First-principles data

In experiments on unstrained WMoS4 (alloy, P63/mmc), the band gap is 1.4 eV (photoluminescence at ambient conditions). Within HSE06@PBE, WMoS4 in P-6m2 (+2.4% biaxial strain in the (0001) plane, other dimensions held) is found to have a computed E_gap of 1.12 eV.
Within PET-OMAD-S+D3(BJ) (machine-learned potential), InAlPAs in R3m (-1% biaxial strain in the (0001) plane) is found to have a lowest zone-center optical phonon frequency (negative if imaginary) of 56.74 1/cm.
Within PET-OMat-S (machine-learned potential), C3 Hf1 Ta1 V1 in P-3m1 (-1.6% strain applied along the [0001] axis) is found to have a strain-induced change in total energy of 3.674 meV/atom and a uniaxial stress σ (positive in tension) of -6.649 GPa.
A two-dimensional structure of Se4 Sn1 V1 (uniaxial strain εxx = +2%, x ∥ shortest lattice vector) was studied in DFT (LDA), where its electronic DOS in a window of about ±0.2 eV centered on the Fermi energy equals 0.469 states/eV per atom.
Within PET-OMAD-S (machine-learned potential), Hf₂InC MAX phase is found to have a formation energy per atom of -0.77 eV per atom.
Within PBEsol+D3(BJ), Al3 B5 N8 in Amm2 (external pressure of 4 GPa) is found to have a computed E_gap of 2.46 eV.
When CsF (Fm-3m) at ambient pressure is measured, the volume is 27.11 Å³/atom (diffraction). rocksalt CsF in Fm-3m (external pressure of 2 GPa) was studied in SevenNet-0 (machine-learned potential), where its atomic volume equals 26.2 Å^3/atom.
Experimentally, unstrained Na1 Nb1 S2 (P63/mmc) has a = 3.366, c = 14.52 Å (diffraction). Na1 Nb1 S2 in P6₃/mmc ((0001) in-plane biaxial strain of -0.75%) was studied in DFT-PBE, where its a equals 3.397 Å, its lattice parameter c equals 14.23 Å, its density ρ equals 4.204 g/cm3, its mean nearest-neighbour distance equals 2.579 Å, its minimum first-shell coordination distance d_min of Na equals 2.801 Å and its maximum first-shell bond length around sodium equals 2.801 Å.
C1 O1 Y2 in R-3m was studied in DFT-PBEsol (remark: without LO-TO splitting), where its highest Γ-point phonon frequency equals 563 1/cm.
CsLaTi2S6 in P-6m2 (at 1.5 GPa) was studied in PW91, where its computed E_gap equals 0.00 eV.
Within HSE06@PBE, a two-dimensional structure of Ga1 Te1 (in-plane uniaxial ε = +4%, ⊥ shortest lattice translation) is found to have an ionization energy of 5.49 eV.
In the lab, YPt2 (Fd-3m) shows a volume of 18.12 Å³/atom (diffraction). Within DFT-PBE, C15 YPt₂ is found to have an atomic volume of 19.0 Å^3/atom.
ordered ZnS₀.₅Se₀.₅ in P-4m2 (biaxially strained by +2.4% in the (110) plane, cell otherwise fixed) was studied in Stillinger-Weber (force field), where its lowest zone-center optical phonon frequency (negative if imaginary) equals 137.5 1/cm.
ordered In₀.₅Ga₀.₅N in P-4m2 was studied in DFT (LDA), where its lowest zone-center optical phonon frequency (negative if imaginary) equals 143.9 1/cm.
Within DFT-PBE, TiVO4 in I-4m2 is found to have a density ρ of 3.978 g/cm3, a mean nearest-neighbour distance of 1.928 Å, an a of 3.770 Å, a lattice parameter c of 9.562 Å and a minimum V–neighbor distance d_min of 1.921 Å.
When Ge (Fd-3m) is measured, the shear modulus is 56.46 GPa, the Young's modulus is 131.6 GPa (isotropic aggregate from single-crystal elastic constants), the C11 is 128.4 GPa (diamond, 298 K), the C44 is 67 GPa (diamond, single crystal) and the transverse speed of sound is 3.1 km/s (293 K). diamond-cubic Ge in Fd-3m was studied in DFT-PBE, where its electronic DOS in a window of about ±0.2 eV centered on the Fermi energy equals 0.027 states/eV per atom, its shear modulus (VRH average) equals 42.53 GPa, its Hill Young's modulus EH equals 99.99 GPa, its elastic stiffness constant C11 equals 94.05 GPa, its elastic stiffness constant C44 equals 51.43 GPa and its aggregate shear-wave velocity VS equals 2.949 km s⁻¹.
Within r2SCAN+rVV10, CdB2HfO6 in R-3 (remark: doubtful: it includes the strain energy of another functional's geometry) is found to have a formation energy per atom of -2.83 eV per atom.
ordered In₀.₅Ga₀.₅As in Aem2 was studied in DFT-PBE (remark: doubtful: it includes the strain energy of another functional's geometry), where its configurational energy (Pmn21 ordering taken as zero) equals -2.348 meV/atom.
Within HSE06@PBE, ordered Mg₀.₇₅Zn₀.₂₅Te in Cmmm (+3% axial strain along [001] at fixed cross-section) is found to have a computed E_gap of 0.75 eV.
Within PBE+D3(BJ), ordered MoS₁.₅Se₀.₅ in Pmn2₁ (biaxially strained by +3% in the (010) plane, cell otherwise fixed) is found to have a strain-induced change in total energy of 24.62 meV/atom and an average of the two in-plane principal stresses (tension taken as positive) of 7.163 GPa.
N2 Sr1 in I4/mmm was studied in DFT-r2SCAN, where its electronic DOS in a window of about ±0.2 eV centered on the Fermi energy equals 0.500 states/eV per atom and its Fermi velocity averaged over the Fermi surface equals 5.196 10⁵ m/s.
sulvanite-type Cu3TaS4 in P-43m was studied in HSEsol, where its computed smallest valence-to-conduction band gap at the same k-point equals 3.413 eV.
As measured, Cs2HfCl6 (Fm-3m) has an optical gap of 5.6 eV (powder, photoluminescence excitation maximum of the intrinsic 375 nm emission). Within HSE06@PBE, vacancy-ordered double perovskite Cs₂HfCl₆ is found to have a computed E_gap of 5.82 eV.
Within DFT-PBE, Sc2InGaO6 in R3 (R3 order with 54% unlike pairs) is found to have an atomic volume of 11.8 Å^3/atom.